According to PBE+D3(BJ), the (001) surface of In (I4/mmm) (4.3 Å film) has a theoretical energy gap of 0.00 eV. When bulk In (I4/mmm) is measured, the band gap is 0 eV (a metal, no gap).
At the DFT (PBE) level, the (0001) surface of β-Ge3N4 (P63/m) (7.8 Å film) shows a theoretical energy gap of 0.63 eV.
At the DFT (LDA) level, the (11-20) surface plane of rhombohedral ZnGeN2 (zinc germanium nitride) (R3m) (film thickness 8.0 Å) shows a theoretical energy gap of 0.45 eV. In the lab, bulk ZnGeN2 (orthorhombic, Pna21) shows a band gap of 3.3 eV.
At the PBE+D3 level, the (110) surface plane of B2 rubidium bromide (film thickness 17.3 Å) shows a theoretical energy gap of 3.76 eV. In experiments on bulk RbBr (Fm-3m), the optical gap is 6.6 eV (lowest absorption peak).
According to hybrid DFT (HSE06), a slab cut parallel to the (001) plane of CdO (cadmium oxide) (roughly 12 Å in thickness, outermost Cd sites occupied by Cu) has a theoretical energy gap of 0.00 eV.
At the PBE0@PBE level, monoclinic MgSnSSe (Cm) shows a theoretical energy gap of 1.56 eV.
According to vdW-DF-C09, a slab cut parallel to the (100) plane of intermetallic LaGaAl (~13 Å thick, indexed on the ordered crystal's axes) has a theoretical energy gap of 0.00 eV.
At the HSE06@PBE level, the (110) surface plane of GaP (gallium phosphide) (film thickness 3.8 Å) shows a theoretical energy gap of 2.56 eV. Experiment gives bulk GaP (cubic, F-43m) a band gap of 2.26 eV (300 K).
At the optB88-vdW level, a 2D form of rhombohedral germanium selenide (layer count 5) shows a theoretical energy gap of 0.00 eV. In experiments on GeSe (Pnma), the band gap is 1.26 eV (nanostructure, 4 layers, diffuse reflectance).
According to hybrid DFT (HSE06), Ti2N2O (Cmc21) has a theoretical energy gap of 3.26 eV.
According to PBE0@PBE, LiAgS (F-43m) has a theoretical energy gap of 2.26 eV.
At the hybrid DFT (HSE06) level, rhombohedral ScAl2InO6 (scandium aluminum indium oxide) (R3) shows a theoretical energy gap of 5.24 eV.
At the DFT (PBEsol) level, orthorhombic PdSeS (P212121) shows a theoretical energy gap of 0.00 eV. As measured, PdSeS (PdS2 type) has a band gap of 0.65 eV.
At the HSEsol level, monoclinic ZrSnS4 (zirconium tin sulfide) (P2/m) shows a theoretical energy gap of 0.39 eV.
At the PBE+rVV10L level, monoclinic MoReS2Se2 (Cm) shows a theoretical energy gap of 0.00 eV.
According to rVV10, a 2D form of rhombohedral SnCdSSe (R3m) (layer count 2) has a theoretical energy gap of 0.72 eV.
At the HSE03 level, α-thorium silicate shows a theoretical energy gap of 6.65 eV.
According to PBE+D3(BJ), a 2D form of α-tin monoxide (layer count 5) has a theoretical energy gap of 0.17 eV. Measurements on SnO (P4/nmm) find an optical gap of 4.2 eV (nanostructure, 1 layer, electron energy-loss onset).
At the DFT (PBEsol) level, a slab cut parallel to the (001) plane of TiSi2 (titanium disilicide) (roughly 7 Å in thickness, outermost Si sites occupied by V) shows a theoretical energy gap of 0.00 eV.
According to DFT (PBEsol), the (11-20) surface plane of rhombohedral intermetallic NiCu3 (R-3m) (film thickness 7.5 Å) has a theoretical energy gap of 0.00 eV. In experiments on bulk Cu0.75Ni0.25 (alloy, Fm-3m), the band gap is 0 eV (metallic, no gap).
At the HSE06@PBE level, monoclinic ordered Cd0.6Zn0.4Se0.8Te0.2 (Cm) shows a theoretical energy gap of 1.37 eV.
At the DFT (PBE) level, the (010) surface plane of orthorhombic Ta2O5 (tantalum pentoxide) (Cmmm) (film thickness 6.6 Å) shows a theoretical energy gap of 1.92 eV. As measured, bulk Ta2O5 (phase not stated) has a band gap of 4.0 eV (approximate).
According to DFT (PBE), the (100) surface of matlockite-type BaFCl (P4/nmm) (4.4 Å film) has a theoretical energy gap of 5.62 eV.
At the DFT (PBE) level, rhombohedral ordered Cs0.25K0.75Cl (R-3m) shows a theoretical energy gap of 4.94 eV.
At the DFT (PBE) level, the (11-20) surface plane of trigonal Al3P2As (P3m1) (film thickness 7.9 Å) shows a theoretical energy gap of 1.30 eV.
According to HSEsol, the (100) surface of MgCdZn3Se5 (Imm2) (8.2 Å film) has a theoretical energy gap of 2.70 eV.
According to DFT (PBE), the (001) surface plane of monoclinic Ta3GeSi5 (C2) (film thickness 6.6 Å) has a theoretical energy gap of 0.00 eV.
According to DFT (PBEsol), the (001) surface of scheelite-type LuVO4 (I41/a) (11.0 Å film) has a theoretical energy gap of 2.50 eV. Experiment gives bulk LuVO4 (I41/amd) a band gap of 3.87 eV (luminescence excitation spectra).
According to hybrid DFT (HSE06), MgTaNbO6 (P-421m) has a theoretical energy gap of 3.87 eV.
According to PBE0@PBE, zinc-blende GaSb (F-43m) has a theoretical energy gap of 1.60 eV. In the lab, it shows a band gap of 0.73 eV (zincblende, 300 K).
At the DFT (PBE) level, the (010) surface plane of cotunnite-type calcium fluoride (film thickness 5.3 Å) shows a theoretical energy gap of 6.87 eV. In the lab, bulk CaF2 (Fm-3m) shows a band gap of 11.92 eV.
According to HSE06@PBE, the (100) surface of Sr2PdO3 (Immm) (3.6 Å film) has a theoretical energy gap of 1.81 eV.